Crystal, Space group, Case, Functional, K0 [GPa], measured
monoclinic NiPd, C2/m, -, PET-OMat-S (machine-learned potential), 178, -
orthorhombic RuNi₄Si₁₀, Immm, -, PET-OMat-S (machine-learned potential), 156, -
SnS, Fm-3m, on the lattice of PbS, PBEsol, 44, unstrained SnS (alpha): bulk modulus = 36.6 GPa
SnSi3, P-4m2, -, GFN1-xTB (tight binding), 80, -
trigonal ordered Ga₀.₅Al₀.₅BN₂, P3m1, -, PET-MAD-S 1.6 (machine-learned potential), 260, -
hexagonal Pt₆GeSi₂, P6̄, -, PET-OMAD-S (machine-learned potential), 217, -
B2 NiAl, Pm-3m, -, PBE, 160, bulk modulus = 158 GPa
InGa3Al2P6, P-4m2, -, PBEsol, 82, -